{"formula": "PtMoS4", "sg": "P-3m1, No. 164", "case": "-2% uniaxial strain along [0001]", "xc": "PBE+D3(BJ)", "cell volume per atom [Å^3/atom]": 17.2}
{"formula": "Pb2HfTiO6", "sg": "P4/mmm", "xc": "PBEsol", "hole effective mass (harmonic mean over directions) [mₑ]": 0.426}
{"formula": "spinel Ge3N4", "case": "+3% uniaxial strain along [001], other dimensions held", "xc": "PBEsol", "average distance from each atom to its closest neighbor [angstrom]": 1.948, "minimum first-shell distance around N [angstrom]": 1.927, "longest N–neighbour distance in the first coordination sphere [angstrom]": 2.041}
{"formula": "Al3P2As", "sg": "Imm2, No. 44", "xc": "PBEsol0", "theoretical bandgap [eV]": 2.74}
{"formula": "AlB3N4", "sg": "Pmm2, No. 25", "case": "at 3 GPa", "xc": "vdW-DF2", "average electron effective mass [mₑ]": 0.97}
{"formula": "SnSSe", "sg": "P-3m1, No. 164", "xc": "r2SCAN+D3(BJ)", "cell volume per atom [Å^3/atom]": 24.6}
{"formula": "GeSi2N4", "sg": "Cc", "case": "-2% biaxial strain in the (001) plane", "xc": "PBEsol+D3(BJ)", "average electron effective mass [mₑ]": 1.30}
{"formula": "ordered Ga0.75Al0.25N", "sg": "P-43m, No. 215", "case": "+0.5% uniaxial strain along [111]", "xc": "PBEsol", "strain energy per atom [meV atom⁻¹]": 0.299, "uniaxial stress (+ tensile, − compressive) [GPa]": 1.852}
{"formula": "ordered Sc0.75Al0.25N", "sg": "Cmmm, No. 65", "case": "+1.6% biaxial strain in the (001) plane, other dimensions held", "xc": "PET-OMAD-S (machine-learned potential)", "lowest zone-centre optic mode frequency (negative when imaginary) [cm^-1]": 137.7}
{"formula": "ZnGeN2", "sg": "Pmn21, No. 31", "xc": "PBEsol", "calculated density [g/cm3]": 5.962, "average distance from each atom to its closest neighbor [angstrom]": 1.873}
{"formula": "LiMnPO4", "sg": "Pnma", "case": "-1.2% biaxial strain in the (001) plane", "xc": "PBE", "lattice parameter a [angstrom]": 10.41, "lattice parameter b [angstrom]": 6.078, "c-axis lattice parameter [angstrom]": 4.811, "calculated density [g/cm3]": 3.423, "average distance from each atom to its closest neighbor [angstrom]": 1.715, "minimum first-shell distance around P [angstrom]": 1.537, "experimental value": "LiMnPO4 (olivine, Pnma): a = 10.456 Å (powder XRD, on the paper's own axes); unstrained LiMnPO4 (lithiophilite, Pnma): density 3.34 g/cm³ (specific gravity)"}
{"formula": "WSiC2", "sg": "P3m1, No. 156", "xc": "r2SCAN", "N(E_F) [states/eV per atom]": 0.254, "mean carrier speed at the Fermi energy [10⁵ m/s]": 4.817}